Calculated properties

triclinic Sn<sub>2</sub>ZnMg<sub>3</sub>Si<sub>2</sub>O<sub>12</sub> (space group P1); PBEsol; volume per atom: 11 Å³ per atom
trigonal PbMnTeO<sub>6</sub> (space group P312); PET-OMat-S (machine-learned potential) (remark: not the ground state); volume per atom: 14 Å³ per atom
Zn5Ir6Al (space group Immm), -1% uniaxial strain along [100]; vdW-DF; D(E) averaged from about 0.4 eV below to about 0.4 eV above E<sub>F</sub>: 0.691 states/eV per atom
tetragonal CuCsBr<sub>3</sub> (space group I4/mmm), +1.6% uniaxial deformation along [001]; PBEsol; computed bandgap energy: 0.2 eV; vs measured: unstrained CuCsBr3 (orthorhombic, face-sharing octahedral dimers, C2221): band gap 1.8 eV (powder, 300 K, diffuse reflectance UV-Vis)
double perovskite WMgBa<sub>2</sub>O<sub>6</sub> (space group Fm-3m); PBEsol; median ħω of optical transitions: 8.136 eV
Ba3CaSn2O9 (space group P-3m1), -2% biaxial strain in the (10-10) plane; r2SCAN; volume per atom: 15 Å³ per atom
tetragonal AlZnRhIr (space group P4<sub>2</sub>22); PET-OMAD-S (machine-learned potential); volume per atom: 13 Å³ per atom
cubic AlIrTiMg (space group F-43m); LDA; Poisson's ratio (Voigt–Reuss–Hill average): 0.297; longitudinal acoustic velocity (polycrystalline average): 5.736 km/s; polycrystalline shear wave velocity: 3.083 km/s; Θ<sub>D</sub> (elastic): 420.8 K
rhombohedral MoCdF<sub>6</sub> (space group R-3); HSE06; computed bandgap energy: 2.3 eV
rhombohedral BiTaLi<sub>2</sub>Se<sub>6</sub> (space group R-3); LDA; computed bandgap energy: 0.0 eV
trigonal TaHf<sub>3</sub>S<sub>5</sub>Te<sub>3</sub> (space group P3m1); rev-vdW-DF2; D(E) averaged from about 0.4 eV below to about 0.4 eV above E<sub>F</sub>: 0.363 states/eV per atom
trigonal In<sub>2</sub>PAs (space group P-3m1), P-3m1 configuration, 12% heteroatomic pairs; LDA (remark: doubtful: it includes the strain energy of another functional's geometry); formation energy from the elements: 0.0 eV/atom
orthorhombic CuY<sub>2</sub>Ge<sub>6</sub> (space group Amm2), +2% uniaxial deformation along [010]; PBEsol; volume per atom: 19 Å³ per atom
tetragonal Pt<sub>2</sub>CoSc<sub>3</sub> (space group P4/mmm), 4 GPa; r2SCAN; D(E) averaged from about 0.2 eV below to about 0.2 eV above E<sub>F</sub>: 0.385 states/eV per atom; spin polarization around the Fermi energy: 29.08 %
BeSnPAs (space group Cc); r2SCAN; bulk modulus B<sub>0</sub>: 73 GPa
tetragonal Fe<sub>7</sub>Si (space group I4/mmm); PBEsol; D(E) averaged from about 0.2 eV below to about 0.2 eV above E<sub>F</sub>: 0.940 states/eV per atom; spin polarization around the Fermi energy: 23.61 %; largest local magnetic moment (spin contribution): 2.246 μ_B
tetragonal GaSc<sub>5</sub>Te<sub>4</sub> (space group I4/m), 2 GPa; r2SCAN; ΔV/V: -2.897 %
tetragonal Pb<sub>4</sub>SSe<sub>2</sub>Te (space group I-42m), using the Hg<sub>4</sub>SSe<sub>2</sub>Te cell parameters; HSE06; computed bandgap energy: 0.0 eV
Pb2SnTiO6 (space group Fm-3m); r2SCAN; mass density: 8.713 g/cm3; average nearest-neighbor distance ⟨d<sub>NN</sub>⟩: 2.145 Å; a-axis length: 8.021 Å; average distance from the Sn site to its 6 nearest neighbors: 2.050 Å
monoclinic Pb<sub>3</sub>S<sub>2</sub>Br<sub>2</sub> (space group C2/m); MACE-MPA-0 (machine-learned potential) (remark: without LO-TO splitting); highest-frequency Γ mode without LO–TO splitting: 209 1/cm
orthorhombic Al<sub>6</sub>Fe<sub>5</sub> (space group Immm), +1% (010) biaxial strain; r2SCAN; magnetization M: 0.7 μ_B/atom
TiNbCo4 (space group Pmma); r2SCAN (remark: doubtful); D(E) averaged from about 0.4 eV below to about 0.4 eV above E<sub>F</sub>: 1.098 states/eV per atom; spin polarization around the Fermi energy: -9.49 %; largest local magnetic moment (spin contribution): 1.556 μ_B; ΔE relative to the F-43m configuration: -16.93 meV per atom
triclinic CH<sub>3</sub>F<sub>2</sub>NOS (space group P-1), 2 GPa; rVV10; min. optical phonon freq. at Γ (imag. as negative): 40.35 1/cm
orthorhombic C<sub>3</sub>H<sub>5</sub>I<sub>5</sub>NNb (space group Pna2<sub>1</sub>); r2SCAN+D3(BJ); volume per atom: 24 Å³ per atom